Calculated properties

- tetragonal ScAg$_5$ [P4/mmm, no. 123]: PET-OMat-S (machine-learned potential) (remark: without LO-TO splitting) highest phonon wavenumber at q = 0 (without LO–TO splitting) 189 cm-1
- orthorhombic Hf$_2$BC [Amm2, no. 38]: r2SCAN meta-GGA electronic density of states near the Fermi level (within about 0.2 eV) 0.277 states/eV per atom, average Fermi velocity 5.938 10⁵ m/s
- LiGaSeS [I212121], +1.5% biaxial strain in the (001) plane, other dimensions held: DFT-LDA computed direct gap E$_g$,dir 2.326 eV
- tetragonal DyCoSi$_3$ [I4mm, no. 107]: HSE06 hybrid DFT electronic density of states near the Fermi level (within about 0.2 eV) 0.834 states/eV per atom, spin polarisation of the electronic states near the Fermi level -74.77 %, largest local spin magnetic moment μ$_{spin}$ 4.694 Bohr magnetons
- Cu2ZnHfS4 [I-42m], +1.6% biaxial strain in the (001) plane: r2SCAN meta-GGA mean atomic volume 19.9 Å³ per atom
- BaBi2O4 [R-3m]: r²SCAN+D4 hole effective mass (harmonic mean over directions) 1.200 m_e
- tetragonal Hf$_3$GeO$_8$ [I$\bar{4}$2m, no. 121]: r2SCAN meta-GGA mean atomic volume 10.8 Å³ per atom
- monoclinic HfPt$_4$S$_{10}$ [C2/m, no. 12], lattice fixed to that of HfSn$_4$S$_{10}$: GW (G0W0@r²SCAN) computed direct gap E$_g$,dir 2.046 eV
- tetragonal BaLaN [P4/nmm, no. 129]: HSE06 hybrid DFT E$_f$ -0.75 eV/atom
- tetragonal ordered In$_{0.2}$Al$_{0.8}$Sb [I$\bar{4}$, no. 82]: r2SCAN meta-GGA hole effective mass (harmonic mean over directions) 0.179 m_e
- tetragonal zircon BiVO$_4$ [I4$_1$/amd, no. 141]: PBEsol+U mean atomic volume 14.5 Å³ per atom; vs measured: volume = 14.63 Å³/atom (diffraction)
- orthorhombic B$_3$P$_2$Sb [Imm2, no. 44]: r2SCAN meta-GGA transverse elastic wave velocity in the polycrystal 5.583 km s⁻¹, Debye temperature from elastic constants 765.4 K
- monoclinic K$_2$Li$_2$ZrSe$_4$ [C2/m, no. 12]: r2SCAN meta-GGA mean atomic volume 24.5 Å³ per atom
- HfNb2TaC4 [Pmmm]: DFT (PBEsol) lowest q = 0 optical phonon frequency ν$_{opt}$ (minus sign if imaginary) 124.2 cm-1, λ$_{ep}$ 0.707, electron MFP at 300 K 4.664 nm
- tetragonal Rb$_2$PI$_5$ [I4mm, no. 107]: HISS bulk modulus B$_0$ 9 GPa
- CaCuF6 [R-3], +1.6% biaxial strain in the (0001) plane: r2SCAN meta-GGA (remark: doubtful: two programs disagree under PBEsol) lattice parameter along the a axis 5.096 Å
- hexagonal HgO: DFT-LDA mean atomic volume 15.4 Å³ per atom; vs measured: HgO (Imm2): volume = 16.13 Å³/atom (diffraction)
- tetragonal Mg$_6$Zn$_2$N [P4/mmm, no. 123]: r2SCAN meta-GGA E$_f$ -0.25 eV/atom
- orthorhombic Rb$_4$I$_3$BrF$_4$ [Amm2, no. 38], +0.5% [001] uniaxial strain: DFT (PBEsol) mean atomic volume 28.9 Å³ per atom
- tetragonal Na$_2$MgSnSe$_4$ [I$\bar{4}$, no. 82], P = 1 GPa: DFT (PBEsol) (remark: doubtful: it relaxed to a cell whose proportions differ from the given one's by over 8%; without LO-TO splitting) highest phonon wavenumber at q = 0 (without LO–TO splitting) 317 cm-1
- pyrite-type SiO$_2$, P = 6 GPa: non-SCC DFTB (tight binding) (remark: without LO-TO splitting) highest phonon wavenumber at q = 0 (without LO–TO splitting) 911 cm-1; vs measured: SiO2 (rutile (stishovite), P42/mnm) at ambient pressure: highest zone-centre phonon = 967 cm⁻¹ (Raman scattering)
- tetragonal Mg$_4$TaO$_5$ [I4/m, no. 87]: HSE06 hybrid DFT lowest q = 0 optical phonon frequency ν$_{opt}$ (minus sign if imaginary) 60.39 cm-1
- orthorhombic LaYCuGe [Amm2, no. 38]: r2SCAN meta-GGA mean atomic volume 24.6 Å³ per atom
- tetragonal MgYPt$_2$ [P4/mmm, no. 123]: DFT (PBEsol) (remark: without LO-TO splitting) highest phonon wavenumber at q = 0 (without LO–TO splitting) 330 cm-1
- tetragonal AgMg$_2$InO$_4$ [I$\bar{4}$2m, no. 121]: HSE06 hybrid DFT computed VBM–CBM gap 1.98 eV
- tetragonal FeCu$_2$Pt [P4/mmm, no. 123]: EAM (force field) highest Γ-point phonon frequency of the simulation cell 274.8 cm-1
- cubic Ni$_3$SnN [Pm$\bar{3}$m, no. 221]: r2SCAN meta-GGA electronic density of states near the Fermi level (within about 0.4 eV) 0.524 states/eV per atom, highest Γ-point phonon frequency of the simulation cell 535.3 cm-1
- monoclinic ordered W$_{0.5}$Mo$_{0.5}$Al [Pm, no. 6], lattice fixed to that of WMoNi$_2$: TM (remark: doubtful) average Fermi velocity 5.092 10⁵ m/s
- monoclinic Ga$_2$O$_3$, (001) plane strained biaxially by -2%: GFN1-xTB (tight binding) elastic strain energy 7.093 meV atom⁻¹, mean in-plane stress (negative in compression) -5.234 GPa
- monoclinic NaLiLaYTe$_4$ [P2/m, no. 10]: mBJ computed VBM–CBM gap 1.78 eV
- orthorhombic Rh$_5$Zn [Cmmm, no. 65]: DFT-LDA electronic density of states near the Fermi level (within about 0.2 eV) 1.344 states/eV per atom
- cubic Fe$_3$Ge [Pm$\bar{3}$m, no. 221], (001) plane strained biaxially by -0.8%: LAK electronic density of states near the Fermi level (within about 0.2 eV) 0.337 states/eV per atom, average Fermi velocity 6.185 10⁵ m/s, spin polarisation of the electronic states near the Fermi level 0.00 %, largest local spin magnetic moment μ$_{spin}$ 2.799 Bohr magnetons; vs measured: unstrained Fe3Ge (Pm-3m): ordered moment = 2.2 μB (for Fe, magnetization and Mossbauer spectroscopy)